First-principles data

As measured, HfO2 (P21/c) has a volume of 11.53 Å³/atom (diffraction).
Task: estimate the r2SCAN+D4 result for m-HfO₂.
Answer: atomic volume 11 Å3/atom

In the lab, CdCr2S4 (Fd-3m) shows an optical gap of 1.57 eV (spinel, absorption edge).
Q: What does MS2 give for spinel CdCr2S4 [Fd-3m]?
A: The theoretical energy band gap is 1.3 eV.

As measured, HfCo2 (Fd-3m) has a formation enthalpy of -118 kJ/mol (by direct synthesis calorimetry).
Q: What does RPA give for C15 HfCo2 [Fd-3m] (on the r2SCAN structure) (remark: from ferromagnetic hcp Co)?
A: The formation energy per atom is -0.3 eV/atom.

When HgTe (F-43m) is measured, the volume is 33.85 Å³/atom (diffraction).
Task: estimate the LAK result for zinc blende HgTe.
Answer: atomic volume 38 Å3/atom

Experiment gives NaCl (Fm-3m) a zone-centre TO phonon of 164 cm⁻¹ (approximate, single infrared absorption band).
Q: What does optB86b-vdW give for halite (NaCl)?
A: The zone-center TO phonon frequency is 174 cm⁻¹.

In experiments on BaHgS2 (Pmc21), a = 4.217, b = 14.409, c = 7.335 Å (296 K, diffraction, on the paper's own axes).
Task: estimate the BEEF-vdW result for BaHgS₂ [Pmc2₁].
Answer: unit-cell edge length a 4.293 Å, unit-cell parameter b 14.702 Å and c-axis lattice parameter 7.487 Å

Measurements on LaPt2 (Fd-3m) find a = 7.776 Å (C15).
Task: estimate the revPBE result for C15 LaPt₂ [Fd3̄m].
Answer: unit-cell edge length a 7.903 Å

Measurements on AgInS2 (I-42d) find a band gap of 1.9 eV (chalcopyrite, direct, at unspecified low temperature, electroreflectance).
Task: estimate the mBJ result for chalcopyrite AgInS2 [I-42d] (on the r2SCAN structure).
Answer: theoretical energy band gap 1.5 eV

As measured, Re3B (Cmcm) has a = 2.89, b = 9.313, c = 7.258 Å (diffraction, on the paper's own axes).
Q: What does HSEsol give for Re₃B [Cmcm]?
A: The unit-cell edge length a is 2.872 Å, the unit-cell parameter b is 9.269 Å and the c-axis lattice parameter is 7.218 Å.

Task: estimate the PBE+D3 result for Ba₃NiSb₂O₉ [P6₃mc].
Answer: clamped-ion dielectric permittivity ε(∞) 6.04

Experimentally, BeI2 (I41/acd) has a = 12.19, c = 21.325 Å (diffraction).
Q: What does BEEF-vdW give for β-BeI₂?
A: The unit-cell edge length a is 12.978 Å and the c-axis lattice parameter is 21.245 Å.

Experiment gives K2Zn(CN)4 (Fd-3m) a volume of 22.41 Å³/atom (diffraction).
Q: What does BEEF-vdW give for K2Zn(CN)4 [Fd-3m]?
A: The atomic volume is 24 Å3/atom.

In experiments on MnWO4 (P2/c), the bulk modulus is 131 GPa (single crystal, high-pressure single-crystal diffraction of Macavei and Schulz).
Task: estimate the PBE+U, under hydrostatic pressure result for hübnerite (MnWO₄).
Answer: bulk modulus 120 GPa

Measurements on SbO2 (Pna21) find a = 5.436, b = 4.81, c = 11.76 Å (diffraction, on the paper's own axes).
Q: What does optB86b-vdW give for SbO2 [Pna21]?
A: The unit-cell edge length a is 5.495 Å, the unit-cell parameter b is 4.861 Å and the c-axis lattice parameter is 11.863 Å.

When PbS (Fm-3m) is measured, the smallest direct gap is 0.41 eV (rocksalt, 300 K, direct).
Q: What does HSE06 give for galena (PbS) (geometry optimized at the r²SCAN+rVV10 level)?
A: The theoretical direct band gap is 0.80 eV.

As measured, LaCoGe3 (I4mm) has a = 4.351, c = 9.872 Å (tetragonal BaNiSn3 type, 300 K, powder X-ray diffraction).
Q: What does r2SCAN0 give for LaCoGe₃ [I4mm]?
A: The unit-cell edge length a is 4.343 Å and the c-axis lattice parameter is 9.758 Å.

Measurements on AlCl3 (C2/m) find a formation enthalpy of -704.2 kJ/mol (298.15 K).
Task: estimate the PBE result for AlCl₃ [C2/m].
Answer: formation energy per atom -1.6 eV/atom

In the lab, CeB6 (Pm-3m) shows a = 4.141 Å (cubic hexaboride).
Task: estimate the PBEsol result for CeB6 [Pm-3m].
Answer: unit-cell edge length a 4.090 Å

In the lab, WB2 (P63/mmc) shows a = 2.983, c = 13.879 Å (X-ray diffraction).
Q: What does revPBE give for hP12-WB₂ [P6₃/mmc]?
A: The unit-cell edge length a is 3.028 Å and the c-axis lattice parameter is 14.097 Å.

In the lab, Ca3Cr2Si3O12 (Ia-3d) shows a bulk modulus of 162 GPa (uvarovite, adiabatic).
Task: estimate the HSE06+D3 result for Ca₃Cr₂Si₃O₁₂ garnet.
Answer: bulk modulus 168 GPa

Measurements on InBr (Cmcm) find an electronic permittivity of 6.5.
Q: What does PBEsol give for InBr [Cmcm]?
A: The clamped-ion dielectric permittivity ε(∞) is 8.89.

Experimentally, Ni2VGa (Fm-3m) has a = 5.806 Å (diffraction).
Task: estimate the AM05 result for Ni₂VGa [Fm3̄m].
Answer: unit-cell edge length a 5.720 Å

When BaMoO4 (I41/a) is measured, the bulk modulus is 56 GPa (scheelite, high-pressure synchrotron powder X-ray diffraction).
Task: estimate the revTPSS result for scheelite-type BaMoO₄ [I4₁/a].
Answer: bulk modulus 58 GPa

As measured, ZrO2 (P21/c) has a bulk modulus of 210 GPa (ZrO2 type, 7-coordinated).
Q: What does revTPSS, Reuss's bound, as under hydrostatic pressure give for monoclinic ZrO2 [P21/c]?
A: The bulk modulus is 142 GPa.

Task: estimate the revPBE+D3 result for α-spodumene (LiAlSi₂O₆).
Answer: theoretical energy band gap 5.7 eV

In the lab, SrO (Fm-3m) shows a highest zone-centre phonon of 224.2 cm⁻¹ (TO mode).
Q: What does vdW-DF2 give for rock salt SrO (remark: without LO-TO splitting)?
A: The highest-frequency Γ mode without LO–TO splitting is 203 cm⁻¹.

Task: estimate the rVV10 result for MnB₄ [P2₁/c].
Answer: isotropic shear modulus 238 GPa, aggregate Young's modulus 551 GPa, Poisson's ratio (polycrystalline average) 0.158, single-crystal elastic constant C11 516 GPa, single-crystal elastic constant C12 85.9 GPa and single-crystal elastic constant C13 95.3 GPa

When SbI3 (R-3) is measured, the volume is 42.20 Å³/atom (diffraction).
Q: What does AM05 give for rhombohedral SbI₃ (remark: it relaxed far from the starting structure)?
A: The atomic volume is 76 Å3/atom.

In the lab, PbO (P4/nmm) shows a band gap of 1.94 eV (an indirect gap, at 300 K, by optical absorption, on a single crystal).
Task: estimate the HSEsol result for PbO [P4/nmm].
Answer: theoretical energy band gap 2.0 eV

Q: What does HSE06 give for CuCrO2 [R-3m] (remark: the highest of several in any direction)?
A: The longitudinal optical phonon frequency at the Γ point is 777 cm⁻¹.

As measured, Cs2HgSe2 (Pbam) has a volume of 39.83 Å³/atom (100 K, diffraction).
Q: What does PBE0 give for Cs₂HgSe₂ [Pbam]?
A: The atomic volume is 43 Å3/atom.

Q: What does an optimally tuned hybrid with spin-orbit coupling give for omeiite (OsAs₂) (geometry optimized with r2SCAN)?
A: The theoretical direct band gap is 1.14 eV.